First-principles data

| Compound | Space group | System | Method | Remark | Result | experiment |
|---|---|---|---|---|---|---|
| HgPbSTe | R3m, No. 160 | - | optB88-vdW | without LO-TO splitting | highest Γ-point phonon frequency 178 cm^-1 | - |
| Hf3Pt | Cmcm, No. 63 | - | r2SCAN | - | volume 20.6 Å3/atom | - |
| BeHg3S2Se2 | R3m | - | PET-OMAD-S (machine-learned potential) | - | formation energy -0.26 eV atom⁻¹ | - |
| anti-ThCr2Si2-type La2BiO2 | - | - | r2SCAN | - | unit-cell parameter a 4.074 Å; lattice parameter c 14.22 Å; ρ 7.301 g/cm3; nearest-neighbor distance averaged over all atoms 2.639 Å | a = 4.084 Å (powder) |
| Ti6Ga2P | P-62m, No. 189 | - | r2SCAN | - | electronic DOS in a window of about ±0.2 eV centered on the Fermi energy 0.761 states/eV per atom | - |
| BaSiSe3 | C2/m, No. 12 | - | DD-RSH-CAM | - | calculated E_g (direct) 3.860 eV | - |
| beryllium sulfide (BeS) | P42/mnm, No. 136 | - | DD-r2SCANH | - | calculated E_g (direct) 5.559 eV | - |
| Lu2SnTe | I-42d | - | OFR2 | doubtful: it includes the strain energy of another functional's geometry | formation energy -0.45 eV atom⁻¹ | - |
| Mg2Ge2P3As | C2, No. 5 | - | MN15-L | - | direction-averaged hole mass m_h (harmonic mean) 0.334 m_0 | - |
| Hg6S4SeTe | P3m1, No. 156 | -2% strain applied along the [11-20] axis | LDA | - | volume 26.6 Å3/atom | - |
| In8B2AsPSb8 | C222, No. 21 | - | PBEsol+D3(BJ) | - | electronic DOS in a window of about ±0.4 eV centered on the Fermi energy 0.119 states/eV per atom | - |
| HfW4Si3C8 | P3m1, No. 156 | (0001)-plane biaxial strain: -1.5% | r2SCAN | - | electronic DOS in a window of about ±0.4 eV centered on the Fermi energy 0.387 states/eV per atom; E_strain 7.481 meV/atom; mean biaxial stress (tension positive) -6.623 GPa | - |
| Zr2NiGeSi | C2/m, No. 12 | (001)-plane biaxial strain: -2.4% | HSE06 | - | electronic DOS in a window of about ±0.2 eV centered on the Fermi energy 0.394 states/eV per atom; E_strain 18.57 meV/atom; mean biaxial stress (tension positive) -8.138 GPa | - |
| TaRuCoAl | Pmmm, No. 47 | - | LDA | doubtful: the run may have ended in a false, metastable or unconverged electronic or spin state | electronic DOS in a window of about ±0.2 eV centered on the Fermi energy 0.867 states/eV per atom; average Fermi velocity 2.722 10⁵ m/s; spin polarization around the Fermi energy 4.97 %; largest atomic spin magnetic moment 0.101 Bohr magnetons | - |
| K2Se5 | C2/m | - | LDA | - | isotropic shear modulus μ (Hill approximation) 13.65 GPa; polycrystalline Young's modulus (Hill) 35.59 GPa; Hill-averaged Poisson ratio 0.304; longitudinal wave speed c_L in a polycrystal 3.387 km/s; transverse sound velocity v_t of the polycrystalline aggregate 1.799 km/s; θ_D from the mean sound velocity 200.5 K | - |
| ordered WTe1.75S0.25 | Pm, No. 6 | (001)-plane biaxial strain: -1.5% | optB88-vdW | - | electronic DOS in a window of about ±0.4 eV centered on the Fermi energy 0.256 states/eV per atom | - |